DFT results

The (010) surface of MgZnO2 (Cm) (6.6 Å film) was studied in rigid-ion Morse (force field), where its surface formation energy equals 1.27 J/m². Within GGA-PBEsol, Sn2HfGeO8 (P2/m, monoclinic) is found to have a volume of 11.5 A^3/atom. Within GGA-PBEsol, the (110) surface of NiCoFe2 (P4/mmm, tetragonal) (thickness t = 4.1 Å) is found to have a net magnetic moment μ of 2.06 μ_B/atom. Within SCAN, the neutral C vacancy (V_{C}) (next to 3 Ta and 3 W) in WTa3C2 (P3m1, trigonal) (24-atom simulation cell, with respect to the elemental phases) (remark: doubtful: it includes the strain energy of another functional's geometry) is found to have a ΔEf of 2.53 eV. Cu3AlSc4 (Im-3m, cubic) was studied in PW91 (remark: doubtful: it includes the strain energy of another functional's geometry), where its heat of formation equals -0.31 eV per atom. Within GGA-PBEsol, a 2D sheet of 6H-CdI2 (P-3m1, trigonal) (thickness 1 layer) is found to have a theoretical band gap of 2.37 eV. As measured, CdI2 (P63mc) has a band gap of 3.2 eV (an indirect gap, at an unstated temperature, by optical absorption, on a single crystal). The (11-20) surface of WC-type MoP (thickness t = 6.4 Å) was studied in GGA-PBEsol, where its DOS within ~0.2 eV of EF equals 0.751 states/eV per atom. BiAu2InSb2 (R3m, rhombohedral) was studied in PET-OMat-S (machine-learned potential), where its heat of formation equals -0.05 eV per atom. The (11-20) surface of AlGaNAs (P3m1, trigonal) (thickness t = 3.6 Å) was studied in LDA+SOC, where its theoretical Eg^dir equals 2.184 eV. The (11-20) surface of Ga2AlSb3 (P3m1) (8.8 Å film) was studied in GGA-PBE, where its ionization potential (IP) equals 4.64 eV. Within AM05, Ta substituting for Zr in ZrTi5 (P-6m2) (1 in 4) (remark: doubtful: it includes the strain energy of another functional's geometry) is found to have a substitution energy of 0.27 eV. The neutral P vacancy (V_{P}) in CuMgP (Pnma, orthorhombic) (24-atom simulation cell, with respect to the elemental phases) was studied in PET-OMat-S (machine-learned potential), where its ΔEf equals 2.20 eV.